Simulation summary

## magnesite (MgCO3)
TPSS results
mean atomic volume: 9.5 Å^3/atom
lab value: volume 9.31 Å³/atom (diffraction)

## alpha-Ta2C (P-3m1), at 6 GPa
GGA-PBE results
DOS within ~0.2 eV of EF: 0.230 states/eV per atom
⟨vF⟩: 4.523 10⁵ m/s

## hexagonal MoSiC2 (#186)
MS2 results
theoretical electronic band gap: 0.00 eV

## monoclinic MgZn3O4 (#8)
GGA-PBEsol results
mean atomic volume: 11.9 Å^3/atom